When EuNiZnAl2 (space group I4mm) is calculated with PET-OMat-S (machine-learned potential), the volume is 18.6 Å³/atom.
When FrRb3Te2 (space group P-4m2) is calculated with MS0, the volume is 55.3 Å³/atom.
When Sn5SSe2Te2 (space group R3m) is calculated with HSE06, the volume is 29.0 Å³/atom.
We ran SCAN+rVV10 on TiTaCr4 (space group F-43m) and found that its volume is 13.1 Å³/atom.
When Hf3NiIr2Cu3Al3 (space group Imm2) is calculated with r2SCAN, the volume is 14.9 Å³/atom.
When Rb2PdF5 (space group P4/mmm) (+1.2% biaxial strain parallel to (100)) is calculated with PBEsol, the volume is 19.6 Å³/atom.
When ScNiPdIn (space group F-43m) is calculated with PBEsol, the volume is 16.0 Å³/atom.
We ran SevenNet-l3i5 (machine-learned potential) on Lu2Ge2O7 (space group C2/m) and found that its volume is 13.8 Å³/atom. In experiments on Lu2Ge2O7 (P41212), the volume is 12.43 Å³/atom (diffraction).
We ran LAK on ScIn2GaN4 (space group P3m1) and found that its volume is 14.8 Å³/atom.
When LiCuHgSnS4 (space group I-4) is calculated with r2SCAN, the volume is 22.0 Å³/atom.
We ran LDA on ScNi4Cu (space group F-43m) and found that its volume is 11.7 Å³/atom.
We ran MACE-MPA-0 (machine-learned potential) on NiAs-type PtPb and found that its volume is 23.0 Å³/atom. Measurements on it find a volume of 21.49 Å³/atom (diffraction).
We ran PET-MAD-S 1.6 (machine-learned potential) on ordered AlAs0.6Sb0.4 (space group Imm2) and found that its volume is 25.4 Å³/atom.
We ran TM on Ba2SrO3 (space group Cmcm) (external pressure of 6 GPa) and found that its volume is 17.9 Å³/atom.
When BaInAlGe2 (space group P3m1) is calculated with r2SCAN, the volume is 26.8 Å³/atom.
When PdPt2Bi2 (space group R-3m) (-1% biaxial strain parallel to (0001)) is calculated with OFR2, the volume is 20.8 Å³/atom.
When Cu3Al (space group I4/mmm) is calculated with r2SCAN, the volume is 12.1 Å³/atom.
When Sc2PbSb (space group R-3m) is calculated with PBEsol, the volume is 25.0 Å³/atom.
We ran GAM on CdZn4SSe4 (space group R3m) and found that its volume is 25.3 Å³/atom.
When Sc2AgSi2 (space group P4/mbm) is calculated with r2SCAN, the volume is 17.8 Å³/atom.
When HgSiSe (space group Pmn2_1) is calculated with SevenNet-0+D3(BJ) (machine-learned potential) (remark: doubtful: it relaxed to a cell whose proportions differ from the given one's by over 8%), the volume is 21.8 Å³/atom.
We ran SCAN+rVV10 on AlB2-type ZrB2 and found that its volume is 10.2 Å³/atom. Experiment gives ZrB2 (P6/mmm) a volume of 10.18 Å³/atom (diffraction).
We ran PBEsol on In3Al2NSb4 (space group Imm2) and found that its volume is 27.2 Å³/atom.
When Ta2Rh2In (space group I4/mmm) is calculated with optPBE-vdW, the volume is 17.4 Å³/atom.
When TaMn3Ge2C2 (space group P3m1) is calculated with SevenNet-l3i5 (machine-learned potential), the volume is 11.9 Å³/atom.
When Ta2W4Mo (space group R-3m) (uniaxially strained by +0.8% along [0001]) is calculated with r2SCAN, the volume is 16.4 Å³/atom.
We ran r2SCAN on SnTaNbS5O (space group Cm) and found that its volume is 22.5 Å³/atom.
When Ba2CaF6 (space group Immm) is calculated with r2SCAN, the volume is 17.5 Å³/atom.
We ran optB88-vdW on Y2SnSe (space group R-3m) and found that its volume is 27.3 Å³/atom.
When LiNbO3 (space group P4mm) is calculated with SevenNet-l3i5 (machine-learned potential), the volume is 13.2 Å³/atom. Experiment gives LiNbO3 (R3c) a volume of 10.62 Å³/atom (293 K, diffraction).
When ScTaO4 (space group I-4m2) (uniaxially strained by -0.75% along [001]) is calculated with PET-OMAD-S (machine-learned potential), the volume is 13.0 Å³/atom.
When Mo2O3 (space group R-3c) (uniaxially strained by +1.5% along [11-20]) is calculated with HSE06, the volume is 10.3 Å³/atom.